formula; space group; system; functional; remark; result; experiment
TaMoCN; P-6m2; (11-20) surface, 7.2 Å film; DFT-PBEsol; -; electronic DOS in a window of about ±0.2 eV centered on the Fermi energy 0.361 states/eV per atom; -
NiPt; R-3m, no. 166; -; DFT-PBEsol; -; "electronic DOS in a window of about ±0.2 eV centered on the Fermi energy 1.449 states/eV per atom; average Fermi velocity 3.399 10⁵ m/s; spin polarization near E_F -64.64 %; largest local magnetic moment (spin contribution) 0.783 Bohr magnetons"; Ni0.5Pt0.5 (alloy, Fm-3m): ordered moment = 0.28 μB (for Ni, magnetic diffuse neutron scattering)
Pt2AgZn; P4/mmm; -; DFT-PBE; -; "electronic DOS in a window of about ±0.2 eV centered on the Fermi energy 0.341 states/eV per atom; average Fermi velocity 9.123 10⁵ m/s"; -
TaPbSe2; P-6m2, no. 187; -; DFT-r2SCAN; -; "electronic DOS in a window of about ±0.2 eV centered on the Fermi energy 0.403 states/eV per atom; average Fermi velocity 5.444 10⁵ m/s"; -
InGaTe2; R-3m; -; DFT-PBE; -; "electronic DOS in a window of about ±0.2 eV centered on the Fermi energy 0.407 states/eV per atom; average Fermi velocity 9.587 10⁵ m/s"; -
NiSb2; Pnnm, no. 58; -; DFT (LDA); -; electronic DOS in a window of about ±0.2 eV centered on the Fermi energy 0.408 states/eV per atom; -
zinc-blende GaBi; F-43m; (110) surface, 6.7 Å film; DFT-PBEsol; -; electronic DOS in a window of about ±0.2 eV centered on the Fermi energy 0.172 states/eV per atom; -
PtSeTe (10-10); P-3m1, no. 164; d_slab = 17.0 Å; DFT-PBEsol; -; electronic DOS in a window of about ±0.2 eV centered on the Fermi energy 0.428 states/eV per atom; -
PdNiSi2 (010); P2_1/m, no. 11; d_slab = 3.4 Å; DFT-PBE; -; electronic DOS in a window of about ±0.2 eV centered on the Fermi energy 0.517 states/eV per atom; -
TiSnSSe3; Pm; -; DFT (LDA); -; electronic DOS in a window of about ±0.2 eV centered on the Fermi energy 0.282 states/eV per atom; -
anti-CdI2-type Ti2O (11-20); -; d_slab = 4.5 Å; DFT (LDA); -; electronic DOS in a window of about ±0.2 eV centered on the Fermi energy 1.043 states/eV per atom; -
Ti2CoCu; P2_1/m, no. 11; -; DFT (LDA); -; "electronic DOS in a window of about ±0.2 eV centered on the Fermi energy 1.008 states/eV per atom; G_H 56.08 GPa; Young's modulus (Voigt–Reuss–Hill average) 149.8 GPa"; -
AgAl3 (11-20); P-6m2, no. 187; d_slab = 4.3 Å; DFT (LDA); doubtful; electronic DOS in a window of about ±0.2 eV centered on the Fermi energy 0.372 states/eV per atom; -
Ta2W2Mo (010); Cm, no. 8; d_slab = 6.7 Å; LDA+SOC; doubtful; electronic DOS in a window of about ±0.2 eV centered on the Fermi energy 0.897 states/eV per atom; -
TaNbAsP (100); Imm2, no. 44; d_slab = 10.1 Å; optB88-vdW; -; electronic DOS in a window of about ±0.2 eV centered on the Fermi energy 0.487 states/eV per atom; -
TiVSi4; Amm2; (010) surface, 5.2 Å film; PW91; -; electronic DOS in a window of about ±0.2 eV centered on the Fermi energy 0.734 states/eV per atom; -
FeCoAs2; Pmn21; (010) surface, 15.6 Å film; DFT-PBE; doubtful; electronic DOS in a window of about ±0.2 eV centered on the Fermi energy 0.772 states/eV per atom; -
L10 MgIn (110); -; d_slab = 18.3 Å; DFT (LDA); -; electronic DOS in a window of about ±0.2 eV centered on the Fermi energy 0.415 states/eV per atom; -
TaNbC2 (100); C2/m, no. 12; d_slab = 11.0 Å; DFT-PBEsol; -; electronic DOS in a window of about ±0.2 eV centered on the Fermi energy 0.385 states/eV per atom; -
CaSb2 (010); P2_1/m, no. 11; d_slab = 6.4 Å; PW91; -; electronic DOS in a window of about ±0.2 eV centered on the Fermi energy 0.847 states/eV per atom; -
Hf3SSe3Te2; Cm, no. 8; isolated sheet, layer count 1; PBE+D3(BJ); -; electronic DOS in a window of about ±0.2 eV centered on the Fermi energy 0.161 states/eV per atom; -
gamma-TiAl (110); -; d_slab = 8.0 Å; DFT-PBE; -; electronic DOS in a window of about ±0.2 eV centered on the Fermi energy 1.111 states/eV per atom; -
TaNbCN (11-20); R3m, no. 160; d_slab = 7.8 Å; DFT-PBE; -; electronic DOS in a window of about ±0.2 eV centered on the Fermi energy 0.403 states/eV per atom; -
GaSe; P63/mmc; -; DFT-PBE; -; "electronic DOS in a window of about ±0.2 eV centered on the Fermi energy 0.301 states/eV per atom; average Fermi velocity 7.975 10⁵ m/s"; -
C40 TaSi2; -; -; DFT-PBE; -; electronic DOS in a window of about ±0.2 eV centered on the Fermi energy 0.358 states/eV per atom; -
base-centered orthorhombic (BCO) NiTi; -; -; DFT (LDA); -; electronic DOS in a window of about ±0.2 eV centered on the Fermi energy 0.689 states/eV per atom; -
CaGa3Si; I4mm, no. 107; -; DFT-PBE; -; electronic DOS in a window of about ±0.2 eV centered on the Fermi energy 0.271 states/eV per atom; -
rock-salt ZrN; Fm-3m; -; PBE+rVV10L; -; "electronic DOS in a window of about ±0.2 eV centered on the Fermi energy 0.326 states/eV per atom; average Fermi velocity 10.34 10⁵ m/s"; -
NbW2SiGe5; Cm, no. 8; -; DFT-PBE; -; electronic DOS in a window of about ±0.2 eV centered on the Fermi energy 0.306 states/eV per atom; -
testibiopalladite (PdSbTe); -; (001) slab, d_slab = 13.3 Å; optB86b-vdW; -; electronic DOS in a window of about ±0.2 eV centered on the Fermi energy 0.451 states/eV per atom; -
Li2MnCoAs2 (001); P-4m2, no. 115; d_slab = 6.2 Å; DFT-PBEsol; doubtful; "electronic DOS in a window of about ±0.2 eV centered on the Fermi energy 0.555 states/eV per atom; spin polarization near E_F -18.29 %; largest local magnetic moment (spin contribution) 2.353 Bohr magnetons"; -
WSiC2 (11-20); R3m, no. 160; d_slab = 7.7 Å; DFT-PBEsol; -; electronic DOS in a window of about ±0.2 eV centered on the Fermi energy 0.407 states/eV per atom; -